Computed values

Task: estimate the hybrid DFT (HSE06) result for K2HfB2O6 in No. 164.
Answer: theoretical VBM–CBM gap 5.8 eV

Q: What does hybrid DFT (HSE06) give for Pb2K2Ge2O7 in No. 147?
A: The theoretical VBM–CBM gap is 4.1 eV.

Q: What does hybrid DFT (HSE06) give for MoW2Se6 in No. 189?
A: The theoretical VBM–CBM gap is 1.8 eV.

Q: What does GW (G₀W₀@r²SCAN) give for SnNa2S3 in No. 15 (start: r²SCAN)?
A: The theoretical VBM–CBM gap is 2.9 eV.

Task: estimate the r²SCAN+rVV10 result for Ag2CsPS4 in No. 23.
Answer: theoretical VBM–CBM gap 1.7 eV

Q: What does r²SCAN+D4 give for TeCl6 in No. 148?
A: The theoretical VBM–CBM gap is 1.6 eV.

Task: estimate the hybrid DFT (HSE06) result for RbInSn2F6 in Fm-3m.
Answer: theoretical VBM–CBM gap 1.4 eV

Task: estimate the DD-r²SCANH with spin-orbit coupling result for Tl4(OH)Cl3 in R3.
Answer: theoretical VBM–CBM gap 3.7 eV

Q: What does DD-r²SCANH give for Ca2B2O5 in P21/c?
A: The theoretical VBM–CBM gap is 8.7 eV.

Task: estimate the hybrid DFT (HSE06) result for Lu2(BO3)F3 in R32.
Answer: theoretical VBM–CBM gap 7.4 eV

Task: estimate the hybrid DFT (HSE06) result for rock salt rubidium chloride in No. 225.
Answer: theoretical VBM–CBM gap 6.3 eV
In the lab, it shows a band gap of 8.5 eV.

Task: estimate the r²SCAN+rVV10 result for Na3SH3Se2 in No. 8.
Answer: theoretical VBM–CBM gap 3.4 eV

Task: estimate the hybrid DFT (HSE06) result for SiAsH in No. 156.
Answer: theoretical VBM–CBM gap 2.8 eV

Q: What does r²SCAN+D4 give for NeAs2 in No. 194?
A: The theoretical VBM–CBM gap is 1.9 eV.

Q: What does hybrid DFT (HSE06) give for Cs3H2(SH) in Pmm2?
A: The theoretical VBM–CBM gap is 3.8 eV.

Q: What does DFT (r2SCAN) give for MnFeN2 in P4/mmm?
A: The theoretical VBM–CBM gap is 0.0 eV.

Q: What does DFT-LDA give for LiKSeO3 in No. 9?
A: The theoretical VBM–CBM gap is 4.7 eV.

Q: What does DFT (r2SCAN) give for Sr2Ba3Ge3 in No. 42?
A: The theoretical VBM–CBM gap is 0.0 eV.

Task: estimate the hybrid DFT (HSE06) result for K4P2S6 in No. 12.
Answer: theoretical VBM–CBM gap 3.9 eV

Q: What does hybrid DFT (HSE06) give for Bi4O7 in No. 62?
A: The theoretical VBM–CBM gap is 1.6 eV.
Measurements on Bi4O7 (P-1) find a band gap of 1.89 eV (optical gap quoted from earlier work).

Task: estimate the r²SCAN+rVV10 result for potassium calcium iodide (KCaI3) in No. 167.
Answer: theoretical VBM–CBM gap 4.2 eV

Task: estimate the hybrid DFT (HSE06) result for ThTe2I2 in C2/m.
Answer: theoretical VBM–CBM gap 1.4 eV

Q: What does hybrid DFT (HSE06) give for In4Te4SeS in P3m1?
A: The theoretical VBM–CBM gap is 1.3 eV.

Task: estimate the an optimally tuned hybrid with spin-orbit coupling result for Mg2CaSb2 in No. 164.
Answer: theoretical VBM–CBM gap 1.4 eV

Q: What does hybrid DFT (HSE06) give for AuTlNa2O2 in No. 58?
A: The theoretical VBM–CBM gap is 0.3 eV.

Task: estimate the hybrid DFT (HSE06) result for CsBr4Cl in No. 11.
Answer: theoretical VBM–CBM gap 2.9 eV

Task: estimate the r²SCAN+rVV10 result for K3SbBr6 in No. 148.
Answer: theoretical VBM–CBM gap 3.2 eV

Task: estimate the G0W0 with spin-orbit coupling result for potassium hexahydridoplatinate (K2PtH6) in No. 225.
Answer: theoretical VBM–CBM gap 6.5 eV

Q: What does GW (G₀W₀@r²SCAN) give for lithium zinc nitride (LiZnN) in No. 186 (start: r²SCAN)?
A: The theoretical VBM–CBM gap is 1.4 eV.
In the lab, LiZnN (F-43m) shows a band gap of 1.98 eV (photoacoustic spectroscopy).

Q: What does r²SCAN+rVV10 give for Os2B3 in No. 194?
A: The theoretical VBM–CBM gap is 0.0 eV.

Task: estimate the G0W0 with spin-orbit coupling result for GaSrGeH in No. 156.
Answer: theoretical VBM–CBM gap 1.2 eV

Task: estimate the hybrid DFT (HSE06) result for GePH in No. 156.
Answer: theoretical VBM–CBM gap 2.5 eV